Simulation summary

## GaNi5Se2 (No. 139)
HISS results
theoretical band-gap energy: 0.00 eV

## Ruddlesden-Popper strontium orthostannate (No. 139)
mBJ results
theoretical band-gap energy: 4.54 eV
lab value: Sr2SnO4 (Cmce): optical gap 4.6 eV (roughly, at an unstated temperature, by optical absorption)

## β-TaNO, (110) slab, thickness t = 7.0 Å
HSE06 results
theoretical band-gap energy: 2.92 eV
lab value: bulk TaNO (P21/c): band gap 2.5 eV (approximate value)

## SnCdZn5O8 (No. 71)
HSE06 results
theoretical band-gap energy: 2.15 eV

## Cu5Rh2 (No. 15)
LDA results
theoretical band-gap energy: 0.00 eV

## AgScF4 (No. 14), (010) slab, thickness t = 7.8 Å
HISS results
theoretical band-gap energy: 5.16 eV

## VZrSb, (100) slab, roughly 8 angstroms thick, using the ordered phase's crystallographic axes, outermost antimony atoms replaced by arsenic
GGA-PBEsol results
theoretical band-gap energy: 0.00 eV

## Ta5MoC5 (P1)
r2SCAN+rVV10 results
theoretical band-gap energy: 0.00 eV

## ordered GeS0.5Se0.5 (No. 26), 2D form, 3-layer slab
LDA results
theoretical band-gap energy: 0.93 eV
lab value: bulk GeS0.5Se0.5 (alloy, Pnma): band gap 1.28 eV (optical absorption)

## Bi2ZrHf3As2 (No. 156), (11-20) slab, thickness t = 9.8 Å
HSE06 results
theoretical band-gap energy: 0.00 eV

## indium(III) phosphide, (100) slab, ≈14 Å thick, P → N substitution at the outermost P sites
HISS results
theoretical band-gap energy: 1.08 eV

## WYN3 (No. 40), (010) slab, thickness t = 14.5 Å
r²SCAN results
theoretical band-gap energy: 1.86 eV